[DFT-LDA] orthorhombic OsV5 (Cmmm, orthorhombic): theoretical E_gap = 0.00 eV
[HISS] MgB2GeO6 (R-3): theoretical E_gap = 7.65 eV
[HISS] orthorhombic Cu2GeS2Se (Imm2, orthorhombic), biaxially strained by +1% in the (001) plane (remark: doubtful): theoretical E_gap = 1.19 eV
[r2SCAN0] orthorhombic AlInN4Sc2 (Cmmm, orthorhombic), biaxially strained by -3% in the (100) plane: theoretical E_gap = 2.85 eV
[PBEsol+DMFT] orthorhombic Si6TiZr2 (C222, orthorhombic): theoretical E_gap = 0.00 eV
[PBEsol+D3(BJ)] cubic CsPRb2 (Fm-3m, cubic), keeping the CsRb2As lattice: theoretical E_gap = 1.08 eV
[GGA-PBEsol] Ti2GeSi2 (Immm): theoretical E_gap = 0.00 eV
[r²SCAN] rhombohedral AlGa3InN5 (R3m, rhombohedral), biaxially strained by +0.8% in the (0001) plane: theoretical E_gap = 1.16 eV
[HSE] monoclinic HIK2Se (P21/m, monoclinic): theoretical E_gap = 4.13 eV
[DFT-LDA] hexagonal AuGaSSe (P63mc, hexagonal), keeping the InGaSSe lattice: theoretical E_gap = 0.00 eV
[BLYP] rhombohedral Al2As2In3N3 (R3m, rhombohedral): theoretical E_gap = 0.00 eV
[HISS] rhombohedral Al2CNOSc (R-3m, rhombohedral): theoretical E_gap = 1.50 eV
[HSE] MgPb3SnS5 (R3m): theoretical E_gap = 0.53 eV
[HISS] CaYZn4 (Immm): theoretical E_gap = 0.00 eV
[HSE] orthorhombic As2Ga3InP2 (Amm2, orthorhombic): theoretical E_gap = 1.25 eV
[vdW-DF3-opt2] rhombohedral KRhSeTe (R3m, rhombohedral): theoretical E_gap = 0.67 eV
[DD-PBE0] 2H delafossite CuO2Y: theoretical E_gap = 4.39 eV; vs measured: CuO2Y (phase not stated): optical gap = 3.5 eV
[B3PW91] hexagonal GaNaSi (P63/mmc, hexagonal): theoretical E_gap = 1.17 eV
[HSE06+D3] orthorhombic AgCNO (Cmcm, orthorhombic), biaxially strained by -2% in the (100) plane (remark: doubtful: it relaxed to a cell whose proportions differ from the given one's by over 8%): theoretical E_gap = 3.63 eV; vs measured: unstrained AgCNO (Cmcm): optical gap = 4.0 eV (optical)
[DFT-LDA] cubic IrTiYZn (F-43m, cubic), keeping the YScIrZn lattice: theoretical E_gap = 0.00 eV
[HSE] tetragonal BeCdO2 (I-42d, tetragonal), under 1.5 GPa pressure: theoretical E_gap = 2.93 eV
[AM05] orthorhombic Mg3O4Zn (Cmmm, orthorhombic), under 2 GPa pressure: theoretical E_gap = 3.37 eV
[HSE] tetragonal CoPt4Zn (P4/mmm, tetragonal): theoretical E_gap = 0.00 eV
[DD-r2SCANH] 4H-SZn, -1% [0001] uniaxial strain (remark: doubtful: the result may owe much to the strain of another method's geometry): theoretical E_gap = 3.79 eV; vs measured: unstrained SZn (4H, P63mc): band gap = 3.85 eV
[DD-RSH-CAM] tetragonal Ba3S4Sr (P4/mmm, tetragonal): theoretical E_gap = 3.76 eV
[HISS] monoclinic Ag3Cs2F6Li (C2, monoclinic): theoretical E_gap = 4.09 eV
[HSE] Nb4Ni4SiGe3 (I4mm): theoretical E_gap = 0.00 eV
[HSE06+D3(BJ)] monoclinic AlIn3S6 (Cm, monoclinic), keeping the In3AlSe6 lattice: theoretical E_gap = 1.81 eV
[GGA-PBEsol] hexagonal GeLa2Ni3 (P-6m2, hexagonal), biaxially strained by +1% in the (0001) plane: theoretical E_gap = 0.00 eV
[HSE12+SOC] MgSnZn2Te4 (I-4), on the lattice of CdSnZn2Te4: theoretical E_gap = 1.34 eV
[PBE0@PBE] trigonal CdS3Zn2 (P3m1, trigonal): theoretical E_gap = 3.31 eV
[HSE] orthorhombic Cu2Se2SiTe2Zn (Fmm2, orthorhombic), -2% [001] uniaxial strain: theoretical E_gap = 1.01 eV